Calculated properties

When Ta2W3S5Se5 (space group Cm) is calculated with PET-OMAD-S (machine-learned potential) (remark: doubtful: it includes the strain energy of another functional's geometry), the energy of formation is -0.84 eV per atom.
When CoAg (space group R-3m) is calculated with DFT (PBE), the density of states at the Fermi level is 1.025 states/eV per atom, the mean Fermi velocity is 3.614 10⁵ m/s, the spin polarisation near the Fermi level is -72.52 %, the largest spin moment on one atom is 1.914 μB and the energy relative to the Cmmm structure is -49.38 meV/atom.
When RuFeTe2Se2 (space group P2/m) is calculated with PET-OMat-S (machine-learned potential), the energy of formation is -0.26 eV per atom.
We ran PET-OMAD-S (machine-learned potential) on ordered BaTi₀.₅Zr₀.₅O₃ (space group P4/mmm) and found that its volume is 13.6 Å³ per atom.
When InVO₄ (space group Cmmm) is calculated with rSCAN, the volume is 11.2 Å³ per atom. Experiment gives InVO4 (Cmcm) a volume of 13.53 Å³/atom (diffraction).
When Zr₂Pd₅Zn₅ (space group Cm) (ε_biax = -1.6% in the (001) plane) is calculated with DFT (PBE), the longest distance from Pd to its first shell of neighbours is 3.104 Å and the strain normal to the (001) plane is 1.735 %.
We ran DFT (PBE) on PbNb₂O₆ (space group R3) (ε_biax = +0.5% in the (0001) plane) (remark: doubtful) and found that its mean electron mass is 6.75 electron masses.
We ran rev-vdW-DF2 on PdMoTe₄ (space group P-3m1) and found that its volume is 25.5 Å³ per atom.
We ran PBE0 on GaAlAsBi (space group I2₁2₁2₁) (ε_biax = -1% in the (001) plane) and found that its computed smallest direct gap is 1.296 eV.
We ran SevenNet-l3i5 (machine-learned potential) on Re₆IrPd (space group P-6m2) (remark: without LO-TO splitting) and found that its top optical phonon is 221 cm⁻¹.
When Mg3BiPAs2 (space group P-6m2) (at 1 GPa) is calculated with r2SCAN meta-GGA, the volume is 28.8 Å³ per atom.
When Ca₅Ga₂As₆ (space group Pbam) is calculated with r2SCAN meta-GGA, the volume is 24.0 Å³ per atom. Experiment gives it a volume of 23.90 Å³/atom (diffraction).